{"formula": "ordered Ga0.5Al0.5Sb", "sg": "P-4m2, tetragonal", "xc": "DFT-PBE", "G_Hill [GPa]": 29.29, "VRH Young's modulus [GPa]": 73.09, "C11 [GPa]": 92.36, "C12 [GPa]": 18.36, "C13 [GPa]": 34.23, "C33 [GPa]": 76.04}
{"formula": "ordered In0.75Ga0.25Sb", "sg": "Cm, monoclinic", "xc": "DFT-PBE", "a-axis lattice constant [Å]": 15.32, "lattice parameter b [Å]": 4.628, "c [Å]": 7.992, "ρ [g/cm3]": 5.367, "average nearest-neighbor distance [Å]": 2.785, "lattice angle β of the conventional cell [deg]": 100.1}
{"formula": "ordered Sn0.5Ge0.25Si0.25", "sg": "P3m1, trigonal", "case": "As_Si center (next to 4 Sn), on 1 of 8 sublattice sites", "xc": "LAK", "DOS within ~0.4 eV of EF [states/eV per atom]": 0.171}
{"formula": "GeSc2Sb2Te7", "sg": "P3m1, trigonal", "case": "I_Te center (site 3 of 7), on 1 of 21 sublattice sites", "xc": "DFT (LDA)", "calculated maximum bandgap in the neighbourhood of the Fermi energy [eV]": 0.661, "calculated energy of the lowest unoccupied state relative to the highest occupied state [eV]": 0.000}
{"formula": "TaN", "sg": "P-62m", "case": "(10-10) surface, 10.6 Å film", "experiment": "bulk TaN (ε, hexagonal, P-62m): band gap 0 eV (a metal, no gap)", "xc": "DFT-r2SCAN", "calculated band gap Eg [eV]": 0.0}
{"formula": "BaAlSiH", "sg": "P3m1, trigonal", "case": "Sn_Al center, biaxially strained by +0.5% in the ordered crystal's own (0001) plane, 1 out of 9", "xc": "DFT-PBE", "a-axis lattice constant [Å]": 4.350, "c [Å]": 5.252, "average distance from the dopant site to its nearest neighbor [Å]": 1.932, "ΔV_atom/V_atom [%]": 0.813}
{"formula": "Bi2Sb2Se3Te3", "sg": "Pm", "xc": "PBE+D3(BJ)", "remark": "without LO-TO splitting", "highest Γ-point phonon frequency [cm^-1]": 173}
{"formula": "ordered Hf0.5Ti0.5O2", "sg": "Pmmm, orthorhombic", "xc": "SevenNet-0+D3(BJ) (machine-learned potential)", "mean atomic volume [Å³/atom]": 12}
{"formula": "rutile (TiO2)", "case": "(110) surface, t_film = 12.9 Å", "experiment": "bulk TiO2 (rutile, P42/mnm): band gap 3.0 eV (direct)", "xc": "rVV10", "calculated band gap Eg [eV]": 2.1}
{"formula": "NiPt(10-10) slab", "sg": "R-3m, rhombohedral", "case": "t_film = 6.3 Å", "xc": "PET-OMat-S (machine-learned potential)", "surface formation energy [J/m^2]": 2.1}
{"formula": "NiSi2P3", "sg": "Imm2", "xc": "PET-OMat-S (machine-learned potential)", "mean atomic volume [Å³/atom]": 17}
{"formula": "W2SSeTe2", "sg": "P3m1", "case": "neutral W vacancy (next to 3 S and 3 Te), 24-atom cell, from the pure elements", "xc": "optB88-vdW", "remark": "doubtful: it includes the strain energy of another functional's geometry", "ΔEf [eV]": 2.6}
{"formula": "FeCl2", "sg": "R-3m, rhombohedral", "experiment": "a = 3.579 Å (CdCl2 type), density 3.16 g/cm³ (lawrencite, specific gravity)", "xc": "rev-vdW-DF2", "a-axis lattice constant [Å]": 3.471, "c [Å]": 17.54, "ρ [g/cm3]": 3.451, "average nearest-neighbor distance [Å]": 2.449, "average layer spacing d_avg [Å]": 5.847}
{"formula": "NbN(110) slab", "sg": "I41md, tetragonal", "case": "t_film = 5.1 Å", "xc": "DFT-PBE", "average nearest-neighbor distance [Å]": 2.122, "distance between the top and bottom atomic planes of the slab [Å]": 4.031, "min. internuclear distance [Å]": 2.095}
{"formula": "Ga10AlInP10As2", "sg": "P1, triclinic", "xc": "DFT-PBE", "remark": "doubtful: it includes the strain energy of another functional's geometry", "ΔE_mix vs. Cm Ga5AlP5As and Cm Ga5InP5As [meV atom⁻¹]": -0.469}
{"formula": "B2 NiMn", "sg": "Pm-3m", "experiment": "volume 13.23 Å³/atom (diffraction)", "xc": "MEAM (force field)", "mean atomic volume [Å³/atom]": 12}
{"formula": "Fe7WNi2", "sg": "Amm2, orthorhombic", "xc": "EAM (force field)", "remark": "doubtful: it relaxed to a cell whose proportions differ from the given one's by over 8%", "G_Hill [GPa]": 70.44, "VRH Young's modulus [GPa]": 185.7, "Γ-point frequency of the computational cell's topmost phonon branch [cm^-1]": 322.7, "ΔE_mix vs. Fmmm Fe4Ni and Fmmm W4Ni [meV atom⁻¹]": -21.44, "isotropic Poisson ratio (VRH)": 0.318, "longitudinal sound velocity vl (polycrystalline) [km/s]": 5.269}
{"formula": "rhombohedral WS2", "case": "2D sheet, number of layers: 4", "experiment": "WS2 (R3m): ionisation energy 5.74 eV (film, 1 layer)", "xc": "PBE+D3(BJ)", "remark": "doubtful", "ionization potential (IP) [eV]": 4.9}
{"formula": "Ru", "sg": "Fm-3m", "case": "(001) surface, 21.0 Å film", "experiment": "bulk Ru (hexagonal, P63/mmc): band gap 0 eV (a metal, no gap)", "xc": "DFT-PBEsol", "calculated band gap Eg [eV]": 0.0}
{"formula": "ordered Ga0.2Al0.8P0.8As0.2(11-20) slab", "sg": "R3m, rhombohedral", "case": "t_film = 5.8 Å", "xc": "PET-MAD-S 1.6+D3(BJ) (machine-learned potential)", "surface formation energy [J/m^2]": 1.1}
{"formula": "ordered In0.5Ga0.5N(11-20) slab", "sg": "R3m, rhombohedral", "case": "t_film = 10.2 Å", "experiment": "In0.5Ga0.5N (alloy, wurtzite, P63mc): band gap 1.75 eV (film, 295 K, optical absorption)", "xc": "vdW-DF-cx", "calculated direct gap Eg,dir [eV]": 0.695}
{"formula": "CuZnO2", "sg": "P3m1, trigonal", "case": "N_O center (site 2 of 6), on 1 of 18 sublattice sites", "xc": "DFT-r2SCAN", "DOS within ~0.4 eV of EF [states/eV per atom]": 0.746}
{"formula": "BiSbTe3", "case": "Mg_Sb center (5-fold site) in a sheet, on 1 of 6 sublattice sites", "xc": "DFT-PBEsol", "a-axis lattice constant [Å]": 4.248, "lattice parameter b [Å]": 23.69, "vertical height h between the lowest and highest atoms [Å]": 3.895, "mean distance between the dopant and its 5 nearest neighbours [Å]": 2.944, "relative change in area per atom [%]": -1.542}
{"formula": "LiCa2Tl", "sg": "Fm-3m", "case": "Mg substituting for Tl, 1 in 8", "xc": "DFT-r2SCAN", "DOS within ~0.4 eV of EF [states/eV per atom]": 0.510}